Computed values

compound & space group & method & formation energy [eV per atom] & measured \\
\hline
Ga$_{2}$BaSb$_{2}$ & Pnma & r2SCAN+rVV10 & -0.66 & - \\
La$_{8}$PbSrSi$_{6}$O$_{26}$ & P3 & DFT-r2SCAN & -3.45 & - \\
TlAsO$_{3}$ & R$\bar{3}$ & DFT-r2SCAN & -1.25 & - \\
AlPdCa & Pbcm & DFT-r2SCAN & -0.76 & - \\
YBO3 & P21/c & r2SCAN+rVV10 & -3.40 & - \\
Ti$_{6}$Ge$_{5}$ & Ibam & DFT-PBEsol & -0.74 & formation enthalpy = -771.1 kJ/mol (powder, 298 K, Knudsen effusion mass spectrometry) \\
Sb$_{3}$AsSe$_{6}$ & R3 & DFT-r2SCAN & -0.21 & - \\
Cu$_{2}$BaTe$_{2}$ & Pnma & HSE06+D3 & -0.96 & - \\
Th3Ge2 & P4/mbm & DFT-r2SCAN & -0.75 & - \\
Al$_{16}$Rh$_{7}$Sc$_{6}$ & Fm$\bar{3}$m & r2SCAN+rVV10 & -0.88 & - \\
Y3Te2Se & C2/m & DFT-PBEsol & -1.55 & - \\
FeCo2 & I4/mmm & DFT-r2SCAN & -0.14 & - \\